Calculated properties

Ba4Ru2SO7 (C2/m)
functional: r²SCAN
mean distance from the Ru site to its 6 nearest neighbours: 2.070 Å

ordered Ga0.75Al0.25P0.25As0.75 (No. 156), ε_biax = +2% in the (10-10) plane, all other strains zero
functional: r²SCAN
hole mass (harmonic mean over directions): 0.181 m_e
energy relative to the unstrained cell: 9.826 meV/atom
mean in-plane stress, positive in tension: 3.498 GPa

TiPt2S3Se3 (No. 146)
functional: HSE
computed smallest direct gap: 1.661 eV

Zr2TaGe6 (No. 21)
functional: HSE
density of states within about 0.2 eV of the Fermi level: 0.250 states/eV per atom

Rh8Fe (I4/mmm)
functional: WC
density of states within about 0.2 eV of the Fermi level: 1.267 states/eV per atom
spin polarisation near the Fermi level: 18.47 %
largest spin moment on one atom: 2.681 μB

α-lithium nitride, biaxial ε∥ = +1.2%, (0001) plane
functional: GGA-PBEsol
remark: without LO-TO splitting
highest zone-center phonon: 693 cm⁻¹

scheelite-type scandium vanadate, -2.4% [110] uniaxial strain, lateral dimensions fixed
functional: r²SCAN
computed band gap: 2.68 eV
experimental value: unstrained ScVO4 (I41/amd): optical gap 3.49 eV (77 K, lowest band of the luminescence excitation spectrum)

Mg3MnO4 (No. 47)
functional: rigid-ion Morse (force field)
shear modulus (Hill average): 93.65 GPa
Young's modulus (Hill average): 234.2 GPa
Poisson's ratio (Hill average): 0.251
longitudinal speed of sound in a polycrystal: 8.353 km/s
transverse speed of sound in a polycrystal: 4.819 km/s
elastic Debye temperature: 742.5 K